Computed values

* GaNi$_2$Fe in P4/mmm, #123: DFT-r2SCAN (remark: doubtful) volume 11.7 Å³/atom
* Sn$_2$PbSrO$_6$ in I-42m, #121: LAK volume 13.6 Å³/atom
* Ca2H3Br in P-3m1, +0.8% uniaxial strain along [0001]: DFT-PBEsol volume 14.5 Å³/atom
* CsHAs$_2$MoO$_9$ in P2$_1$/c, #14: PET-OMat-S (machine-learned potential) volume 17.9 Å³/atom
* NiPt$_2$PdGe$_2$ in P3m1, #156, under uniaxial strain of +1.5% in the [1-100] direction: DFT-r2SCAN volume 15.1 Å³/atom
* ordered Sn$_{0.2}$Ge$_{0.8}$Se$_{0.6}$Te$_{0.4}$ in I4mm, #107: DFT-r2SCAN volume 25.9 Å³/atom
* C3H3N7S3 in P-1, at 1.5 GPa: PET-OMat-S+D3(BJ) (machine-learned potential) volume 12.2 Å³/atom
* anatase-type zirconia: DFT-HSE06 volume 14.2 Å³/atom; vs lab value: ZrO2 (P21/c): volume = 11.73 Å³/atom (298 K, diffraction)
* CuIn$_4$O$_7$ in C2/m, #12, pressurized to 8 GPa: DFT-HSE06 volume 11.4 Å³/atom
* Pd$_3$Se$_4$ in C2/m, #12, under uniaxial strain of -1.5% in the [100] direction: PET-MAD-S 1.6 (machine-learned potential) volume 19.7 Å³/atom
* ordered VCl$_{0.5}$I$_{2.5}$ in Amm2, #38: r²SCAN+rVV10 volume 33.5 Å³/atom
* Ag$_2$Ta$_5$W in P-4m2, #115: HISS volume 17.4 Å³/atom
* ordered PtGe$_{0.5}$Si$_{0.5}$ in Pmma, #51: DFT-r2SCAN volume 15.3 Å³/atom
* Sn$_2$Pb$_5$Se$_2$Te$_5$ in R3m, #160: GFN1-xTB (tight binding) volume 27.5 Å³/atom
* Ni3Al5 in C2/m: DFT-PBEsol volume 13.0 Å³/atom
* Bi$_4$InSe$_7$ in P-3m1, #164, biaxially strained by +2% in the (0001) plane: rVV10 volume 29.9 Å³/atom